Computed values

r²SCAN-L gives Zr₅Ta (P6̄2m) a volume of 22.5 Å³/atom.
GGA-PBEsol predicts that Nd₂MnReSn₂ (P4̄m2) (at 4.5 GPa) (remark: doubtful) has a volume of 22.1 Å³/atom.
SevenNet-l3i5 (machine-learned potential) predicts that UPtIn (P-62m) has a volume of 22.0 Å³/atom.
r²SCAN predicts that TlAgMnSnI₆ (R3) has a volume of 38.1 Å³/atom.
In the lab, unstrained Cu (Fm-3m) shows a volume of 11.81 Å³/atom (diffraction). r²SCAN predicts that hcp copper (+3% biaxial strain in the (0001) plane) has a volume of 11.9 Å³/atom.
r²SCAN predicts that ScNiO₃ (R3̄c) has a volume of 9.7 Å³/atom.
GGA-PBEsol gives BaCu₄Se₃ (Cmcm) a volume of 19.2 Å³/atom.
Experiment gives unstrained PtAl2 (Fm-3m) a volume of 17.20 Å³/atom (diffraction). DFT-LDA gives fluorite-type platinum dialuminide (+2% uniaxial strain along [111]) a volume of 17.1 Å³/atom.
B1WC gives PbHgSe₂ (I4̄2d) a volume of 33.4 Å³/atom.
GGA-PBEsol predicts that CrTi2HfN4 (Cmmm) (-1% uniaxial strain along [010]) has a volume of 9.5 Å³/atom.
Experimentally, VPt3 (I4/mmm) has a volume of 14.58 Å³/atom (diffraction). r²SCAN gives D022 VPt3 (I4/mmm) a volume of 14.7 Å³/atom.
PET-OMAD-S (machine-learned potential) predicts that PbSn₅Te₆ (C2/m) has a volume of 31.4 Å³/atom.
rMS-RPBEl predicts that Ga2AlN2P (P3m1) (at 20 GPa) has a volume of 12.4 Å³/atom.
rev-vdW-DF2 predicts that Hf₃Se₄Te₂ (C2/m) (at 2 GPa) has a volume of 25.3 Å³/atom.
GGA-PBEsol gives NbMoRuIr (F4̄3m) a volume of 15.1 Å³/atom.
AM05 predicts that La3B2C2O2 (C2/m) has a volume of 14.5 Å³/atom.
Experiment gives C3H20Cl2N2O5Pt (P-1) at ambient pressure a volume of 9.32 Å³/atom (150 K, diffraction). rVV10 predicts that C3H20Cl2N2O5Pt (P-1) (at 1.5 GPa) has a volume of 8.4 Å³/atom.
In experiments on unstrained Mn2V2O7 (C2/m), the volume is 12.85 Å³/atom (diffraction). PET-OMat-S (machine-learned potential) gives beta-manganese(II) pyrovanadate (-1.6% biaxial strain in the (001) plane) a volume of 13.1 Å³/atom.
HSE03 gives Ti2AlC MAX phase (P63/mmc) (+1.5% biaxial strain in the (10-10) plane) a volume of 14.1 Å³/atom.
BLYP gives PbGe₃ (P4̄m2) (+1% biaxial strain in the (110) plane) a volume of 31.5 Å³/atom.
SevenNet-0 (machine-learned potential) predicts that CsNaBi₂Ti₄O₁₂ (Amm2) has a volume of 14.7 Å³/atom.
r²SCAN gives Sr₅CaCd₄ (P4/mmm) (+2% biaxial strain in the (001) plane) a volume of 37.0 Å³/atom.
Experimentally, C20H14N4 (P-1) at ambient pressure has a volume of 10.10 Å³/atom (150 K, diffraction). HSE06+D3 predicts that C₂₀H₁₄N₄ (P1̄) (at 3 GPa) has a volume of 8.4 Å³/atom.
GFN1-xTB (tight binding) predicts that WMo₃S₆Se₂ (Imm2) (at 0.5 GPa) (remark: doubtful: it relaxed to a cell whose proportions differ from the given one's by over 8%) has a volume of 17.8 Å³/atom.